Computed values

According to r2SCAN+rVV10, cubic InZnF3 [#221] has an atomic volume of 13.7 Å³/atom.
At the r2SCAN0 level, triclinic Hf15Sr16TeO48 [#1] shows a magnetic moment of 0.00 μ_B/atom.
At the the study of a defect (r2SCAN, against HSE06's band edges, with one trapped carrier's self-interaction removed) level, gallium at the germanium position (Ga_Ge) in tetragonal KSr2Y2Ge2O12As [#142] shows an impurity formation energy for a Fermi level at the center of the band gap of 0.98 eV.
Experiment gives FeB (Pnma) a bulk modulus of 248 GPa (powder, X-ray diffraction in a diamond anvil cell to 24 GPa). According to PBEsol, orthorhombic FeB [#62] has a B0 of 318 GPa.
At the r2SCAN+rVV10 level, the (211) surface of Zr3Ru4Bi [Im-3m] shows an E_surf of 2.00 J/m2.
According to r2SCAN, orthorhombic Sn2AuPd5 [#71] has a formation enthalpy of -0.42 eV/atom.
According to r2SCAN, monoclinic Zn21S20 [#8] has an atomic volume of 19.5 Å³/atom.
According to r2SCAN, Li2MgSi2Te2Se4 [P1] has a mass density of 3.78 g/cm^3, an energy relative to competing phases of 61 meV atom⁻¹ and an E_coh per atom of 3.42 eV/atom.
At the HSEsol level, monoclinic Sc8Cu16Y7AsTe32 [#8] shows a magnetic moment of 0.00 μ_B/atom.
According to G₀W₀@r2SCAN (with r2SCAN's spin-orbit coupling added), InHF2 [Pnma] has a calculated minimum direct band gap (G0W0+SOC) of 4.70 eV and a calculated energy of the minimum direct gap above Eg in G₀W₀ with SO coupling of 0.00 eV.
At the r2SCAN level, orthorhombic RhNi2Y3Sb3 [#62] shows a mass density of 7.68 g/cm^3, an energy relative to competing phases of 56 meV atom⁻¹, an E_coh per atom of 4.84 eV/atom and a DOS at the Fermi level of 0.29 per eV per atom.
According to HSE06, orthorhombic AgRb5P2 [#71] has a calculated minimum vertical gap between the valence and conduction bands of 0.51 eV and a bandgap calculated with spin–orbit coupling (SOC) of 0.51 eV.
According to r2SCAN, trigonal Os6Ru45W4Ca [#156] has a formation enthalpy of 0.01 eV/atom.
According to r2SCAN, tetragonal WRaS4 [#125] has an ion-clamped dielectric constant (r²SCAN) of 4.01.
According to HSE06, Si9O2N6 [P21] has a calculated bandgap energy of 2.60 eV.
At the r2SCAN level, tetragonal Al5Cu2Mn9 [#99] shows a magnetic moment of 0.00 μ_B/atom.